[SevenNet-l3i5 (machine-learned potential)] orthorhombic NiFe3B2 in Fmm2: heat of formation = -0.30 eV/atom
[rVV10] rhombohedral HfSeH2 in R-3m (remark: without LO-TO splitting): highest Γ-point phonon frequency = 1292 cm⁻¹
[PBEsol] PtIn2 in Fm-3m, -2.4% biaxial strain in the (111) plane: volume per atom = 21.2 Å3/atom; vs measured: unstrained PtIn2 (Fm-3m): volume = 21.37 Å³/atom (diffraction)
[SevenNet-l3i5 (machine-learned potential)] rhombohedral Tl2FBr in R-3m: C44 = 11.07 GPa, Poisson's ratio (Voigt–Reuss–Hill average) = 0.358, polycrystalline longitudinal elastic wave velocity v_l = 1.975 km s⁻¹, polycrystalline shear wave velocity = 0.928 km s⁻¹, elastic-constant Debye temperature T_D = 100.8 K
[PBEsol] trigonal Zn4Mg2Se3Te3 in P3m1: computed electronic band gap = 0.58 eV
[r2SCAN] InNbO4 in P2/c (remark: without LO-TO splitting): highest Γ-point phonon frequency = 808 cm⁻¹; vs measured: highest zone-centre phonon = 817 cm⁻¹ (powder, Raman spectroscopy)
[r²SCAN+D3(BJ)] orthorhombic CuTiB in Cmcm: heat of formation = -0.66 eV/atom
[r2SCAN] trigonal PbRaTeO6 in P312: lattice parameter a = 5.514 Å, cell length c = 5.914 Å, mass density = 7.004 g/cm^3, average distance from each atom to its closest neighbor = 2.064 Å
[OFR2] orthorhombic Pt2Ta in Cmcm, uniaxial strain ∥ [100]: -1.5%: volume per atom = 15.8 Å3/atom; vs measured: unstrained Pt2Ta (Cmcm): volume = 15.90 Å³/atom (diffraction)
[HSE06] tetragonal AgY3Mg2 in P4/mmm, lattice fixed to that of Mg2Sc3Ag: density of states within about 0.2 eV of the Fermi energy = 0.596 states/eV per atom
[r²SCAN+D3(BJ)] trigonal W3S5Se in P3m1: average electron effective mass = 0.43 m₀
[MS-PBEl] B2 AlRh in Pm-3m: density of states within about 0.2 eV of the Fermi energy = 0.247 states/eV per atom, Fermi-surface average of v_F = 5.221 10⁵ m/s